DFT results

We ran DFT (r2SCAN) on Ag₂Cu₃AuSn₂ [Pm] (remark: doubtful: it includes the strain energy of another functional's geometry) and found that its formation energy is 0.07 eV/atom. We ran revTPSS on OsSe₂ (osmium diselenide) [Pnnm] (remark: doubtful: it includes the strain energy of another functional's geometry) and found that its formation energy is -0.12 eV/atom. Measurements on OsSe2 (Pa-3) find a formation enthalpy of -136 kJ/mol (powder, 298 K, torsion effusion decomposition pressures). We ran DFT (r2SCAN) on PtAg₃CuAl₃ [P4mm] (remark: doubtful: it includes the strain energy of another functional's geometry) and found that its formation energy is -0.17 eV/atom. When Co₄Ni₄Ge₃Si₅ [Pm] is calculated with RPBE (remark: doubtful: it includes the strain energy of another functional's geometry), the formation energy is -0.37 eV/atom.